Computed values

Bi2Sb4Te9 [C2/m] / PBE+D3(BJ) / volume 32 Å^3/atom
SnBeS2 [Cm], sheet, 1 layer / PBE+D3(BJ) / cleavage energy Ecl 0.4 J/m²
cadmium indium selenide [P-42m], neutral In-on-Cd antisite (In_Cd), 28-atom cell / PBEsol / calculated largest energy gap near the Fermi level 0.760 eV / calculated gap between the highest occupied and lowest unoccupied levels 0.000 eV [observed: undoped CdIn2Se4 (α, P-42m): band gap = 1.55 eV (indirect, photoconductivity)]
NaNbO3 [R3c], (11-20) surface, 11.0 Å film / r²SCAN / ionisation energy 6.8 eV
1T-titanium ditelluride [P-3m1], atomically thin sheet, 2 layers / r2SCAN+D3(BJ)-ATM / mean density of states in a window of roughly ±0.2 eV centred on EF 0.367 states/eV per atom
chalcopyrite CuGaS2 [I-42d], (110) surface, 7.5 Å film / WC (remark: doubtful: it includes the strain energy of another functional's geometry) / surface energy σ 0.5 J/m²
EuPbS2 [R-3m], Li incorporated on the Pb sublattice (Li_Pb), 25% Li / WC / calculated largest energy gap near the Fermi level 0.633 eV / calculated gap between the highest occupied and lowest unoccupied levels 0.000 eV
AuFeSe2 [R3m], (11-20) surface, 6.2 Å film / PBE (remark: doubtful: the cells may differ in a second way, such as a distortion that only some of them made, so their differences needn't come from the stated change) / mean density of states in a window of roughly ±0.2 eV centred on EF 0.664 states/eV per atom / spin polarisation in the vicinity of the Fermi level 61.71 % / largest single-site spin moment (m_max) 2.786 μB
Sr2HfZrO6 [I4/m], (100) surface, 5.7 Å film / PBEsol / ionisation energy 5.3 eV
YSc4N5 [I4/m], (110) surface, 20.4 Å film / LAK / electron affinity χ 3.5 eV
In2Ga3BN6 [P-6] / LDA / electron effective mass m* 0.23 m_0
(1 1 0)-oriented anatase-type zirconium oxide surface, 7.1 Å film / HSE06@PBE / calculated smallest valence-to-conduction band gap at the same k-point 5.248 eV [observed: bulk ZrO2 (monoclinic, P21/c): smallest direct gap = 5.3 eV (electron energy loss spectroscopy)]
MgZn3O4 [Amm2], neutral Zn vacancy (site 2 of 2), 32-atom cell, from the pure elements / MACE-MPA-0 (machine-learned potential) / energy of formation 4.5 eV
NbWAl10 [P312], Si incorporated on the Al sublattice (Si_Al) (site 2 of 5), 1 in 30 / PBE / substitution energy 0.2 eV
(0 1 0)-oriented KLaAl8 surface [C2/m], 4.4 Å film / PBE / mean distance to the closest neighbouring atom 2.799 Å / z_max − z_min of the slab's atomic positions 3.570 Å / shortest interatomic contact 2.623 Å
WMoN2 [P3m1], neutral N-site vacancy (V_N) (next to 1 Mo and 3 W), 36-atom cell / PBEsol / mean density of states in a window of roughly ±0.4 eV centred on EF 0.664 states/eV per atom
ilmenite NaSbO3 [R-3], (11-20) surface, 10.7 Å film / r²SCAN / ionisation energy 7.3 eV
YAl3O6 [Cm] / LDA / calculated band-gap energy 3.7 eV
thallium hexachlorostannate [Fm-3m] / PBEsol / calculated band-gap energy 2.3 eV
Ga2TeSe [P63mc], neutral Te-on-Se antisite (Te_Se), 72-atom cell, from the pure elements / PBE+D3(BJ) / energy of formation 0.4 eV
Ba2Mg4Pb3Sb [P-4m2] / r2SCAN+rVV10 (remark: doubtful: it includes the strain energy of another functional's geometry) / energy relative to the composition-weighted average of BaMg2Pb2 and BaMg2Sb2 in their P4/nmm forms 5.869 meV/atom
(1 1 0)-oriented TiTaSi4 surface [F222], 8.3 Å film / PBEsol / WF 4.3 eV
zinc-blende GaN [F-43m], (110) surface, 9.5 Å film / HSE06@PBE / calculated smallest valence-to-conduction band gap at the same k-point 2.834 eV [observed: bulk GaN (cubic, F-43m): band gap = 3.3 eV]
monoclinic InGaO3 [C2/m], (001) surface, 11.8 Å film / TPSS / electron affinity χ 5.8 eV